First-principles data

[SevenNet-l3i5 (machine-learned potential)] Mg3CdO4 in Pm-3m: volume = 11.0 Å^3/atom
[LDA] Lu6AlGaO12 in R-3: volume = 12.2 Å^3/atom
[GGA-PBEsol] In5GaAs2PSb3 in Pm: volume = 29.9 Å^3/atom
[r²SCAN] chalcopyrite CuGaSe2 in I-42d: volume = 21.8 Å^3/atom [observed: volume 21.76 Å³/atom (293 K, diffraction)]
[PET-OMat-S (machine-learned potential)] zinc-blende GaAs in F-43m: volume = 23.8 Å^3/atom [observed: volume 22.59 Å³/atom (diffraction)]
[GGA-PBEsol] TaW2Ge2Si4 in Cm: volume = 14.2 Å^3/atom
[GGA-PBEsol] InAl3As2P2 in C2: volume = 22.7 Å^3/atom
[PET-MAD-S 1.6 (machine-learned potential)] defect pyrochlore CsW2O6: volume = 15.3 Å^3/atom
[PBE+D3(BJ)] BiSb3Se2Te2S2 in Cm: volume = 28.1 Å^3/atom
[GFN1-xTB (tight binding)] wurtzite SiGe: volume = 23.2 Å^3/atom
[r²SCAN] TiNiSi4 in R-3m: volume = 14.6 Å^3/atom
[LDA] L12 ZrIr3 in Pm-3m: volume = 14.9 Å^3/atom [observed: volume 15.29 Å³/atom (diffraction)]
[GGA-PBE] InAlPSb in P3m1: volume = 28.0 Å^3/atom
[SevenNet-l3i5 (machine-learned potential)] InAlP2 in Pmc2_1: volume = 23.6 Å^3/atom
[PET-OMat-S (machine-learned potential)] InAlN2 in P3m1: volume = 13.2 Å^3/atom
[GGA-PBE] Sc2Pt3Si2 in Pbam: volume = 16.3 Å^3/atom [observed: volume 15.87 Å³/atom (298 K, diffraction)]
[MACE-MPA-0 (machine-learned potential)] YOH in P4/nmm: volume = 12.6 Å^3/atom
[AM05] Ga2AsSb in Cm: volume = 26.2 Å^3/atom
[PET-OMAD-S (machine-learned potential)] Ti4CN3 in R-3m: volume = 9.4 Å^3/atom
[PBE+D3(BJ)] P2S3 in C2/m: volume = 18.7 Å^3/atom
[MACE-MPA-0 (machine-learned potential)] Ta3Nb3AsP5 in Cm: volume = 15.8 Å^3/atom
[GGA-PBE] rock-salt NaCl: volume = 23.2 Å^3/atom [observed: volume 22.43 Å³/atom (298 K, diffraction)]
[SevenNet-l3i5 (machine-learned potential)] V4Fe4BiAs3 in P-43m: volume = 15.1 Å^3/atom
[PET-OMat-S (machine-learned potential)] PtAu in R-3m: volume = 16.6 Å^3/atom